| Crystal | Space group | Case | lab value | Method | Result |
|---|---|---|---|---|---|
| rutile SnO2 | P42/mnm | started as Pnnm | electron mobility 240 cm²/(V s) (rutile, single crystal, 300 K, Hall mobility), electron mobility 240 cm²/(V s) (single crystal, 295 K, Hall mobility, Hall effect) | PBEsol on HSE06 bands + spin-orbit coupling | electron mobility at 300 K (mean over directions) 338.0 cm²/(V s); electron mobility at 300 K (in the basal plane) 288.2 cm²/(V s); electron mobility at 300 K (along c) 437.5 cm²/(V s) |
| 3R-silver indium oxide | - | (0001) in-plane biaxial strain of +0.5% | AgInO2 (delafossite, R-3m): electron mobility 1.4 cm²/(V s) (film, 3.3e+20 carriers per cm³, 298 K, Hall mobility, n-type, Sn doped) | PBEsol on HSE06 bands + spin-orbit coupling | electron mobility at 300 K (mean over directions) 330.5 cm²/(V s); electron mobility at 300 K (in the strained plane, on average) 297.2 cm²/(V s); electron mobility at 300 K (normal to the strained plane) 397.2 cm²/(V s); hole mobility at 300 K (mean over directions) 15.16 cm²/(V s); hole mobility at 300 K (in the strained plane, on average) 16.63 cm²/(V s); hole mobility at 300 K (normal to the strained plane) 12.21 cm²/(V s) |
| w-boron nitride | - | - | BN (cubic, F-43m): electron mobility 200 cm²/(V s) (300 K), hole mobility 500 cm²/(V s) (300 K, p-type, acceptor concentration 5e18 cm-3); BN (zincblende, F-43m): electron mobility 200 cm²/(V s) (n-type, highest achieved, donor density 6e16 cm-3) | PBEsol on HSE06 bands + spin-orbit coupling | electron mobility at 300 K (mean over directions) 2481 cm²/(V s); electron mobility at 300 K (in the basal plane) 2258 cm²/(V s); electron mobility at 300 K (along c) 2927 cm²/(V s); hole mobility at 300 K (mean over directions) 486.1 cm²/(V s); hole mobility at 300 K (in the basal plane) 547.9 cm²/(V s); hole mobility at 300 K (along c) 362.4 cm²/(V s) |
| 2H-tin(IV) sulfide | P-3m1 | (0001) in-plane biaxial strain of +0.5% | SnS2 (P-3m1): electron mobility 46 cm²/(V s) (single crystal, 298 K, n-type, vapor transport, annealed 500 C in <1 atm sulfur) | PBEsol on HSE06 bands + spin-orbit coupling | electron mobility at 300 K (mean over directions) 73.92 cm²/(V s); electron mobility at 300 K (in the strained plane, on average) 77.73 cm²/(V s); electron mobility at 300 K (normal to the strained plane) 66.29 cm²/(V s); hole mobility at 300 K (mean over directions) 19.64 cm²/(V s); hole mobility at 300 K (in the strained plane, on average) 6.038 cm²/(V s); hole mobility at 300 K (normal to the strained plane) 46.85 cm²/(V s) |
| Ca2Si | Fm-3m | - | - | PBEsol on HSE06 bands + spin-orbit coupling | electron mobility at 300 K (mean over directions) 144.4 cm²/(V s) |
| zinc-blende gallium(III) phosphide | - | - | electron mobility 200 cm²/(V s), hole mobility 135 cm²/(V s) (295 K, Hall mobility) | PBEsol on HSE06 bands + spin-orbit coupling | electron mobility at 300 K (mean over directions) 277.9 cm²/(V s); hole mobility at 300 K (mean over directions) 240.6 cm²/(V s) |
| ordered CdS0.5Se0.5 | P-4m2 | (001) in-plane biaxial strain of -2.4% | - | PBEsol on HSE06 bands + spin-orbit coupling | electron mobility at 300 K (mean over directions) 552.6 cm²/(V s); electron mobility at 300 K (in the strained plane, on average) 558.2 cm²/(V s); electron mobility at 300 K (normal to the strained plane) 541.3 cm²/(V s); hole mobility at 300 K (mean over directions) 58.64 cm²/(V s); hole mobility at 300 K (in the strained plane, on average) 66.58 cm²/(V s); hole mobility at 300 K (normal to the strained plane) 42.75 cm²/(V s) |
| tetragonal germanium oxide | - | (001) in-plane biaxial strain of -1.2% | - | PBEsol on HSE06 bands + spin-orbit coupling | electron mobility at 300 K (mean over directions) 417.8 cm²/(V s); electron mobility at 300 K (in the strained plane, on average) 363.9 cm²/(V s); electron mobility at 300 K (normal to the strained plane) 525.6 cm²/(V s) |
| NaCl-type strontium sulphide | - | pressure: 4 GPa | - | PBEsol on HSE06 bands + spin-orbit coupling | electron mobility at 300 K (mean over directions) 72.45 cm²/(V s) |
| ordered In0.5Ga0.5N | R3m | - | - | PBEsol on HSE06 bands + spin-orbit coupling | electron mobility at 300 K (mean over directions) 2605 cm²/(V s); electron mobility at 300 K (in the basal plane) 2502 cm²/(V s); electron mobility at 300 K (along c) 2810 cm²/(V s); hole mobility at 300 K (mean over directions) 84.33 cm²/(V s); hole mobility at 300 K (in the basal plane) 109.5 cm²/(V s); hole mobility at 300 K (along c) 34.02 cm²/(V s) |
| wurtzite AlN | P63mc | - | electron mobility 426 cm²/(V s), hole mobility 14 cm²/(V s) (298 K), hole mobility 14 cm²/(V s) (wurtzite, highest value) | PBEsol on HSE06 bands + spin-orbit coupling | electron mobility at 300 K (mean over directions) 794.8 cm²/(V s); electron mobility at 300 K (in the basal plane) 917.5 cm²/(V s); electron mobility at 300 K (along c) 549.3 cm²/(V s); hole mobility at 300 K (mean over directions) 68.89 cm²/(V s); hole mobility at 300 K (in the basal plane) 26.64 cm²/(V s); hole mobility at 300 K (along c) 153.4 cm²/(V s) |
| zinc-blende gallium antimonide | F-43m | - | electron mobility 0.5 m²/(V s) (300 K, pure), hole mobility 1000 cm²/(V s) (zincblende) | PBEsol on HSE06 bands + spin-orbit coupling | electron mobility at 300 K (mean over directions) 35000 cm²/(V s); electron mobility at 300 K (in the strained plane, on average) 35000 cm²/(V s); electron mobility at 300 K (normal to the strained plane) 35000 cm²/(V s); hole mobility at 300 K (mean over directions) 927.2 cm²/(V s); hole mobility at 300 K (in the strained plane, on average) 927.2 cm²/(V s); hole mobility at 300 K (normal to the strained plane) 927.2 cm²/(V s) |
| AlB3N4 | P-43m | +1.12% shear deformation between [110] and [001] | - | PBEsol on HSE06 bands + spin-orbit coupling | electron mobility at 300 K (mean over directions) 714.0 cm²/(V s); hole mobility at 300 K (mean over directions) 186.1 cm²/(V s) |
| zinc-blende ZnS | - | +2.25% shear deformation between [001] and [110] | ZnS (cubic, -43m, F-43m): electron mobility 165 cm²/(V s) (300 K, undoped); unstrained ZnS (β, zincblende, F-43m): hole mobility 10 cm²/(V s) | PBEsol on HSE06 bands + spin-orbit coupling | electron mobility at 300 K (mean over directions) 457.1 cm²/(V s); hole mobility at 300 K (mean over directions) 63.91 cm²/(V s) |
| zinc-blende indium(III) phosphide | F-43m | pressure: 2 GPa | InP (F-43m) at ambient pressure: hole mobility 200 cm²/(V s) (300 K, handbook's upper value for pure samples); InP (cubic, F-43m) at ambient pressure: electron mobility 4600 cm²/(V s) (300 K) | PBEsol on HSE06 bands + spin-orbit coupling | electron mobility at 300 K (mean over directions) 3402 cm²/(V s); hole mobility at 300 K (mean over directions) 184.7 cm²/(V s) |